DFT results

ReFeAs [P-62m], at 7.5 GPa; PBE; V/N: 12.8 A^3/atom
Hf₂BaO₅ [C2/m, monoclinic], +1.5% uniaxial strain along [010]; HSE06@PBE; calculated band gap: 5.09 eV
baddeleyite-type titanium dioxide [P2₁/c, monoclinic], -1% biaxial strain in the (010) plane; revPBE; hole effective mass m_h* harmonically averaged over directions: 1.315 m₀ [experiment: unstrained TiO2 (anatase, I41/amd): hole mass = 0.8 m_e]
ordered In₀.₅Ga₀.₅S, 2D form, -3% biaxial strain in its plane; HSE06@PBE (remark: doubtful); valence band maximum below the vacuum level: 7.07 eV
platinum disulfide (PtS₂) [P3̄m1, trigonal], -0.5% uniaxial strain along [11-20]; MACE-MPA-0+D3(BJ) (machine-learned potential) (remark: doubtful: it relaxed to a cell whose proportions differ from the given one's by over 8%; without LO-TO splitting); highest-frequency Γ mode without LO–TO splitting: 325 1/cm [experiment: PtS2 (P-3m1): highest zone-centre phonon = 343 cm⁻¹ (film, Raman)]
PtPdSe₂ [R3m, rhombohedral], on the lattice of PdPtTe2; LDA; calculated band gap: 0.00 eV
Cd4S2SeTe [Cm], -2% biaxial strain in the (001) plane; PET-OMat-S (machine-learned potential); total energy per atom referenced to zero strain: 4.607 meV per atom; average in-plane stress (tensile positive): -1.284 GPa
InB₄P₅ [R3m, rhombohedral]; LDA; V/N: 13.6 A^3/atom
Ga₃Se₂S, 2D form; PBEsol; CBM effective mass: 0.18 m₀
Pb₄CuSe₄S₄ [R3m, rhombohedral]; PBE+D3; density of states within about 0.4 eV of the Fermi energy: 0.466 states/eV per atom
ordered MoS₁.₅Se₀.₅ [P3m1, trigonal]; vdW-DF-cx; V/N: 18.2 A^3/atom
rocksalt chromium nitride [Fm3̄m, cubic]; PBE (remark: not the ground state); V/N: 8.9 A^3/atom [experiment: volume = 8.92 Å³/atom (diffraction)]
Lu6ZnInC2 [P4/mmm]; PBEsol; V/N: 20.8 A^3/atom
BaSiN₂ [P3m1, trigonal]; LDA (VWN); calculated band gap: 0.00 eV [experiment: BaSiN2 (Cmce): optical gap = 4.1 eV (roughly, at an unstated temperature)]
Zintl phase sodium thallide; PBE; formation energy per atom: -0.12 eV atom⁻¹ [experiment: formation enthalpy = -33.08 kJ/mol, or -0.1714 eV/atom (298 K)]
spinel Ti₂LiO₄, +0.75% biaxial strain in the (001) plane; GFN1-xTB (tight binding); V/N: 8.1 A^3/atom [experiment: unstrained Ti2LiO4 (Fd-3m): volume = 10.55 Å³/atom (diffraction)]
Si₃Ge₂Sn [P3m1, trigonal]; r²SCAN+rVV10; density of states within about 0.2 eV of the Fermi energy: 0.054 states/eV per atom
ZnAu₂SiSe₄ [I4̄, tetragonal]; PET-OMat-S (machine-learned potential); V/N: 24.6 A^3/atom
SnGeSSe, 2D form; PBEsol; lattice parameter along the a axis: 3.956 angstrom; b: 4.173 angstrom; mean NN distance: 2.529 angstrom; thickness d from the bottommost to the topmost atom: 8.101 angstrom; distance from germanium to the closest atom in its first coordination shell: 2.392 angstrom; d_max from Ge to its first coordination shell: 2.642 angstrom
argutite (germanium dioxide); vdW-DF-cx; calculated band gap: 0.82 eV [experiment: band gap = 4.68 eV (rutile, 10 K, optical absorption)]
tantalum disulfide (TaS₂), 2D form, +0.75% biaxial strain in its plane; PBEsol; density of states within about 0.2 eV of the Fermi energy: 0.739 states/eV per atom; total energy per atom referenced to zero strain: 1.737 meV per atom; mean in-plane stress (σ_xx + σ_yy)/2 (negative in compression): 1.197 N/m
NiCo₃Fe₄ [Im3̄m, cubic]; MEAM (force field); frequency of the lowest Γ-point optical mode (negative values denote imaginary frequencies): 62.34 1/cm
GdBa [Pm3̄m, cubic], -1% biaxial strain in the (001) plane; PBE (remark: doubtful); density of states within about 0.2 eV of the Fermi energy: 2.391 states/eV per atom; degree of spin polarisation around E_F: -34.25 %
ScYBN₃ [P3m1, trigonal]; PBEsol; V/N: 10.2 A^3/atom